With MACE-MPA-0 (machine-learned potential), we obtain for CaLa2CrO6 [R-3] a volume of 13.6 Å³ per atom. With AM05, we obtain for intermetallic RuTi [R-3m, #166] a volume of 14.2 Å³ per atom. In experiments on RuTi (Pm-3m), the volume is 14.47 Å³/atom (diffraction). With r2SCAN, we obtain for VNbCSn [P-6m2, #187] a volume of 14.6 Å³ per atom. Calculations on the cesium rubidium indium bromide CsRb2InBr4 [P2/m, #10] with PBEsol yield a volume of 40.2 Å³ per atom. Calculations on the magnesium platinum oxide Mg2PtO4 [Imma, #74] with PET-MAD-S 1.6 (machine-learned potential) yield a volume of 11.1 Å³ per atom. With r2SCAN, we obtain for Ru2GeSb [Pmc21, #26] a volume of 16.6 Å³ per atom. With SCAN+rVV10, we obtain for ordered Sn0.375Ge0.25Si0.375 [P3m1, #156] a volume of 25.5 Å³ per atom. With r2SCAN, we obtain for Ba2Zn4Al2SiGe [Amm2, #38] a volume of 21.7 Å³ per atom. Calculations on intermetallic LiMgLaPd2 [I-4m2, #119] (+1.6% uniaxial strain along [100]) with OFR2 yield a volume of 20.0 Å³ per atom. With PET-MAD-S 1.6+D3(BJ) (machine-learned potential), we obtain for ordered Hf0.5Zr0.5S2 [C2/m, #12] (-1.5% uniaxial strain along [010]) a volume of 22.8 Å³ per atom. With PBEsol, we obtain for intermetallic Nb2Ru [P-3m1, #164] a volume of 16.0 Å³ per atom. With LDA, we obtain for the vanadium tantalum niobium carbide VTaNbC3 [P4mm, #99] a volume of 10.2 Å³ per atom. Calculations on K2MoOF5 [I4mm, #107] with BEEF-vdW yield a volume of 17.9 Å³ per atom. Calculations on the beryllium cadmium selenide BeCdSe2 [Cm, #8] (at 1 GPa) with PBEsol yield a volume of 21.5 Å³ per atom. With MS0, we obtain for the ruthenium antimonide Ru3Sb2 [P-3m1, #164] a volume of 17.5 Å³ per atom. With PET-OMAD-S (machine-learned potential), we obtain for intermetallic NiCu2Pt [P4/mmm, #123] a volume of 12.1 Å³ per atom. With HSE06, we obtain for La2Rh [Fm-3m] a volume of 29.7 Å³ per atom. Calculations on Cd3Hg3S4Se2 [P3m1] with MACE-MPA-0 (machine-learned potential) yield a volume of 28.0 Å³ per atom. Calculations on ordered In1.5Ga0.5O3 [Cmc21, #36] (at 12 GPa) with r2SCAN yield a volume of 11.3 Å³ per atom. With PBEsol, we obtain for ordered Hf0.75Ti0.25C [Pmmm, #47] a volume of 11.7 Å³ per atom. Calculations on intermetallic ZrPdAuAl [Imm2, #44] with r2SCAN yield a volume of 17.3 Å³ per atom. With HISS+SOC, we obtain for intermetallic Pd2CuSn [P4/mmm, #123] a volume of 15.3 Å³ per atom. With PBEsol, we obtain for NaPtPS4 [I4/mcm, #140] (at 1 GPa) a volume of 22.0 Å³ per atom. Calculations on YGa4AlN6 [P3m1] with PET-OMAD-S (machine-learned potential) yield a volume of 12.2 Å³ per atom.